Crystal; Symmetry; System; Theory; Calculated electronic band gap [eV]; measured
BaSrMg4Cu2In2; P4mm; 2 + 2 superlattice; DFT-PBEsol; 0.00; -
CuAuS₂F₂; P2/c, no. 13; superlattice with 2/2 periodicity; HISS+SOC; 0.00; -
ordered Zr₀.₅Ti₀.₅Te; P6̄m2, no. 187; superlattice with 1/1 periodicity; sX-LDA; 0.00; -
ordered CuAl₀.₅Ga₀.₅Te₂; I4̄, no. 82; superlattice with 1/1 periodicity; SCAN; 0.90; CuAl0.5Ga0.5Te2 (alloy, I-42d): band gap 1.65 eV (film, optical absorption)
InCu₅; P3̄m1, no. 164; -; DFT-r2SCAN; 0.00; -
HfPtCo₄; F4̄3m, no. 216; -; SCAN+rVV10; 0.00; -
OsRuAl₄; P2₁/c, no. 14; superlattice with 2/2 periodicity; HSE12; 0.00; -
Mn; Im3̄m, no. 229; -; M06-SX; 0.00; Mn (phase not stated): band gap 0 eV (a metal, no gap)
NiIrGe₂; Pmc2₁, no. 26; superlattice with 1/1 periodicity; DFT-PBEsol; 0.00; -
SnMgSeTe; P63mc; -; DFT-HSE06; 1.26; -
cubic CaSiO₃ perovskite; -; -; DD-r2SCANH; 7.61; -
V₄Pt; R3̄m, no. 166; -; DFT-PBEsol; 0.00; -
Fe₂PtPdSiGe; P4mm, no. 99; superlattice with 1/1 periodicity; MS0; 0.00; -
Ge4N4SO; Cm; -; DFT-r2SCAN; 3.03; -
ordered LaNiSn₀.₅Si₀.₅N; P4mm, no. 99; superlattice with 1/1 periodicity; DFT-HSE06; 0.00; -
LiLuPdGe; F4̄3m, no. 216; -; TPSS; 0.36; -